Within r²SCAN+rVV10, the silver indium selenide AgIn5Se8 [P-42m, No. 111] is found to have a volume of 28.2 Å³/atom. When AgIn5Se8 (P-42m) is measured, the volume is 27.86 Å³/atom (diffraction).
platinum diselenide [P-3m1, No. 164] was studied in r2SCAN, where its volume equals 23.2 Å³/atom. When PtSe2 (P-3m1) is measured, the volume is 20.18 Å³/atom (diffraction).
the hafnium palladium phosphide Hf2Pd3P3 [Pnma, No. 62] was studied in r2SCAN, where its volume equals 16.2 Å³/atom.
the scandium sulfide Sc4S3 [Cmmm, No. 65] was studied in r2SCAN, where its volume equals 19.1 Å³/atom.
the strontium niobium oxide Sr5Nb4O15 [P-3m1, No. 164] was studied in HSE06, where its volume equals 13.3 Å³/atom. Measurements on Sr5Nb4O15 (P-3c1) find a volume of 13.30 Å³/atom (293 K, diffraction).
Ta4GaC2 [Cmcm] was studied in r2SCAN, where its volume equals 13.7 Å³/atom.
the magnesium scandium telluride MgSc2Te4 [C2/m, No. 12] was studied in HSE06, where its volume equals 29.1 Å³/atom.
Within r2SCAN, the indium zirconium telluride In2Zr3Te6 [C2/m, No. 12] (spin polarisation off) is found to have a volume of 31.7 Å³/atom.
Within r2SCAN, the hafnium germanide Hf3Ge [P42/n, No. 86] is found to have a volume of 20.2 Å³/atom.
Zn2GeS4 [I-4] was studied in HSEsol, where its volume equals 20.1 Å³/atom.
Sc3PdGa3 [Cmcm] was studied in r2SCAN, where its volume equals 18.8 Å³/atom.
Ti5Re4Al intermetallic [R-3m, No. 166] was studied in r2SCAN, where its volume equals 15.1 Å³/atom.